First-principles data

Pt2Ni2SiGe3 in Pm, No. 6, +2.4% uniaxial strain parallel to [010] | PBE | longest Si–X distance (X = first-shell neighbor) 2.960 angstrom | mean strain normal to the load axis -0.908 %
Pb2HfTiO6 in Fm-3m, No. 225 | PBE (remark: doubtful) | isotropic shear modulus μ (Hill approximation) 28.24 GPa | Young's modulus E in the Hill approximation 80.26 GPa | second-order elastic constant C44 8.15 GPa | Poisson's ratio (Hill) 0.421
Mn3CoNi4 in Cmmm, +0.8% biaxial strain in the (001) plane | PBE (remark: doubtful) | total magnetic moment per atom 1.84 μ_B/atom
InScAl4N6 in Cm, No. 8 | PBEsol | directionally averaged hole effective mass (harmonic mean) 1.305 m_0
LaSc2S4I in P4/mmm, No. 123 | HSE03 | calculated Eg 1.33 eV
ordered Sc0.5In0.5N in R-3m, No. 166 | PBE | total (electronic + ionic) dielectric constant 48.6
PdAgCuBi in P3m1, No. 156 | PBE (remark: doubtful) | average Fermi velocity 7.502 10⁵ m/s
Nb2O5 in I4/mmm, No. 139 | PBEsol | average volume per atom 18.8 Å³ per atom [experimental value: Nb2O5 (C2/c): volume 11.91 Å³/atom (diffraction)]